First-principles data

PBEsol run on BaMgSe2 (Pmmn) finished: bulk modulus B = 45 GPa
PBEsol run on Sn5SSe2Te2 (R-3m) finished: bulk modulus B = 53 GPa
PET-MAD-S 1.6 (machine-learned potential) run on ZnGeAsSb (Cc) finished: bulk modulus B = 57 GPa
PET-OMAD-S (machine-learned potential) run on BNbO4 (I4_1/amd) finished: bulk modulus B = 259 GPa
r2SCAN run on NbB2 (R-3m) finished: bulk modulus B = 240 GPa
HISS+SOC run on RbCaSbBr6 (P312) finished: bulk modulus B = 11 GPa
PET-OMat-S (machine-learned potential) run on TiNbMo4 (P-3m1) finished: bulk modulus B = 211 GPa
PET-OMat-S+D3(BJ) (machine-learned potential) run on Zn3Se2Te (C222) finished: bulk modulus B = 62 GPa
PBEsol run on CdSc4P4S (R3m) finished: bulk modulus B = 65 GPa
HSE06 run on LaHfPt2Ge2 (P-3m1) finished: bulk modulus B = 130 GPa
PBEsol run on W2Ti2Si3Ge (Pm) finished: bulk modulus B = 179 GPa
PBEsol run on CaLaPd2Sb2 (P-3m1) finished: bulk modulus B = 65 GPa
HSE12s run on Ta2TiIr (Fm-3m) finished: bulk modulus B = 243 GPa
PBEsol run on CuHg2GaTe3S (P1) finished: bulk modulus B = 52 GPa
rev-vdW-DF2 run on LiBaBi (P-6m2) finished: bulk modulus B = 27 GPa
PET-MAD-S 1.6 (machine-learned potential) run on Ga5SbAs4 (I-4m2) finished: bulk modulus B = 60 GPa
LDA run on MgPd2As (Fm-3m) finished: bulk modulus B = 140 GPa
r2SCAN run on SnPb3O6 (R3) finished: bulk modulus B = 26 GPa
PBEsol run on ScTi4Cu (P4/mmm) finished: bulk modulus B = 100 GPa
SevenNet-0 (machine-learned potential) run on Zr6Cr3Ir2Au (Cmmm) finished: bulk modulus B = 193 GPa
PET-OMat-S (machine-learned potential) run on NbCoPdSi2 (I-4m2) finished: bulk modulus B = 183 GPa
PET-OMAD-S (machine-learned potential) run on Au2O3 (Fdd2) finished: bulk modulus B = 95 GPa
PET-MAD-S 1.6 (machine-learned potential) run on Cs3RbLi2P2 (Pm) finished: bulk modulus B = 17 GPa
PET-OMat-S (machine-learned potential) run on NaLiAg2Sr2S4 (Cm) finished: bulk modulus B = 47 GPa
PBEsol run on SrGa2S2Se2 (Cccm) finished: bulk modulus B = 36 GPa
MACE-MPA-0 (machine-learned potential) run on Ru7Pt (Fmm2) finished: bulk modulus B = 346 GPa
PBEsol run on BiSb3O6 (Pc) finished: bulk modulus B = 29 GPa
PBEsol run on zincblende CdO finished: bulk modulus B = 105 GPa; vs experimental value: CdO (Fm-3m): bulk modulus 147 GPa (powder, high-pressure X-ray diffraction)
PBEsol run on Zn6SeTe5 (P-4m2) finished: bulk modulus B = 52 GPa
PET-OMat-S (machine-learned potential) run on In2GaAl3N6 (P3m1) finished: bulk modulus B = 156 GPa
MACE-MPA-0 (machine-learned potential) run on LiAl2TaO6 (Pnnm) finished: bulk modulus B = 167 GPa
HSE06 run on MgTi2Rh3 (P4/mmm) finished: bulk modulus B = 168 GPa